First-principles data

ErS [Fm-3m] / r2SCAN / permittivity at 633 nm (ε1) -9.1 / permittivity at 633 nm (ε2) 1.9
ScTi3Sb2 [I4mm] / r2SCAN / states at the Fermi level per eV per atom of its element (Sc 3d) 0.50 / states at the Fermi level per eV per atom of its element (Ti 3d) 0.89 / states at the Fermi level per eV per atom of its element (Sb 5s) 0.003 / states at the Fermi level per eV per atom of its element (Sb 5p) 0.057
C₂₂H₁₈ [P1̄, no. 2] / r2SCAN+rVV10 / energy of formation 0.06 eV per atom
Cs₂Rb₂BeSb₂ [R3̄m, no. 166] / r2SCAN+rVV10 / nearest neighbours (Be–Sb) 2.27 Å / nearest neighbours (Rb–Sb) 3.62 Å / nearest neighbours (Cs–Be) 3.75 Å
Cs₄ReO₅ [I4, no. 79] / HSE06 / sizes of the largest moments within atomic spheres (Re) 0.36 μB
Ca₂MgPt₃ [R3̄m, no. 166] / r2SCAN / reflectance (450 nm) 45 % / reflectance (550 nm) 48 % / reflectance (633 nm) 57 % / reflectance (650 nm) 58 %
Sr2Ag3In4Sn [P-4m2] / r2SCAN / electrons per atom (filled shells, Sn 5s) 1.3 / band centre from the Fermi level (filled shells, Sn 5s) -7.58 eV / electrons per atom (filled shells, Sn 5p) 2.9 / band centre from the Fermi level (filled shells, Sn 5p) -3.10 eV
SrInAsO [P63mc] / r2SCAN / volume 23.2 Å³ per atom
4H-Cu / r2SCAN / interband ε2 (3 eV) 6.7 / interband ε2 (5 eV) 5.9
Bi₂CdRhO₆ [R3, no. 146] / r2SCAN / site moments (Rh) 0.36 μB
W2C [Pbcn] / r2SCAN / shear modulus 176 GPa / Young's modulus 454 GPa / Poisson ratio 0.29 / density 16.9 g/cm³ / hydrostatic bulk modulus 352 GPa / universal anisotropy index 0.19 [lab value: W2C (P-31m): Poisson's ratio 0.286 (polycrystal); W2C (hexagonal): density 17.15 g/cm³ (X-ray); W2C (phase not stated): Young's modulus 420 GPa (293 K)]
Sr₁₀N₅Br₄Cl [R3̄m, no. 166] / r2SCAN shifted to the HSE06 gap / refractive index at long wavelengths 2.09 / electronic permittivity 4.36 / refractive index at 589 nm 2.20 / birefringence at long wavelengths 0.020 / birefringence at 589 nm 0.020 / Abbe number 11
SrAg6Ga2 [P4/mmm] / r2SCAN / reflectance (450 nm) 68 % / reflectance (550 nm) 74 % / reflectance (633 nm) 76 % / reflectance (650 nm) 76 %
RbK₂CuF₈ [P2/m, no. 10] / r2SCAN / electron density of states mass 22 m_e / effective density of conduction states at 300 K 2.6e+21 per cm³ / distance to the next conduction band of its spin 0.53 eV / hole density of states mass 25 m_e / effective density of valence states at 300 K 3.2e+21 per cm³ / distance to the next valence band of its spin 0.39 eV
Zr₅VFe₄ [P4/mmm, no. 123] / r2SCAN / magnetisation 0.00 T / spin polarisation at Fermi level -16 %
HfRh₆Ge₄ [P6̄m2, no. 187] / r2SCAN / interband ε2 (3 eV) 15 / interband ε2 (5 eV) 11
Zr₄TiNi [P4/mcc, no. 124] / r2SCAN / site moments (Zr) 0.09 μB / site moments (Ti) 0.17 μB / site moments (Ni) 0.18 μB
γ-TiH [P42/mmc] / r2SCAN / states at the Fermi level 0.44 per eV per atom
CaYAg₆ [C2/m, no. 12] / r2SCAN / interband ε2 (3 eV) 5.3 / interband ε2 (5 eV) 5.5
ScPd₄Ga₂Al [R3̄m, no. 166] / r2SCAN / quadrupole coupling size (Ga) 8.53 MHz / highest NQR line (Ga) 4.26 MHz / field gradient Vzz (Al) -0.87 ×10²¹ V/m² / field gradient's asymmetry (Al) 0.00 / quadrupole coupling size (Al) 3.09 MHz / highest NQR line (Al) 0.928 MHz
Sr₃NiGa₂ [Pnma, no. 62] / r2SCAN / states at the Fermi level per eV per atom of its element (Sr 4d) 0.58 / states at the Fermi level per eV per atom of its element (Ni 3d) 0.66 / states at the Fermi level per eV per atom of its element (Ga 4s) 0.025 / states at the Fermi level per eV per atom of its element (Ga 4p) 1.21
CsBaFe₂Br₈ [P1, no. 1] / HSE06 / calculated least direct gap 1.40 eV
Ra₂GeF₈ [C2/m, no. 12] / r2SCAN shifted to the HSE06 gap / refractive index at long wavelengths 1.51 / electronic permittivity 2.29 / refractive index at 589 nm 1.52 / birefringence at long wavelengths 0.007 / birefringence at 589 nm 0.008 / Abbe number 100
Sc₂PBr₂ [P3̄m1, no. 164] / r2SCAN+rVV10 / reflectance (450 nm) 19 % / reflectance (550 nm) 24 % / reflectance (633 nm) 22 % / reflectance (650 nm) 22 %
MnPO4 [C2/c] / r2SCAN+U / energy above hull 0.0 meV/atom / density 3.76 g/cm³ [lab value: MnPO4 (purpurite, Pnma): density 3.4 g/cm³]
Hf4MnBi2 [I4/mcm] / r2SCAN / sizes of spin moments (with spin-orbit coupling, Hf) 0.16 μB / sizes of spin moments (with spin-orbit coupling, Mn) 2.09 μB
C12H18O4 [Cc] / r2SCAN+rVV10 shifted to the HSE06 gap / refractive index at long wavelengths 1.64 / electronic permittivity 2.70 / refractive index at 589 nm 1.67 / birefringence at long wavelengths 0.099 / birefringence at 589 nm 0.120 / Abbe number 35
Fr2Ga2As2O7 [Imm2] / r2SCAN / calculated least direct gap 4.09 eV / calculated band gap with spin-orbit coupling 4.03 eV / calculated least direct gap with spin-orbit coupling 4.08 eV
BaLaCuTe₃ [P2₁/m, no. 11] / r2SCAN+rVV10 / distance to the next valence band 0.01 eV
Sc₂Pd₂In [Immm, no. 71] / r2SCAN / width of hyperbolic range 0.00 eV / mean interband ε2 from 800 to 2500 nm 27
Na₆SbF₁₂ [R3̄, no. 148] / r2SCAN / net spin moment (with spin-orbit coupling) 1.00 μB per formula unit
Y₂FePuO₈ [Cmmm, no. 65] / r2SCAN+U / electron mass (along c) 15 m_e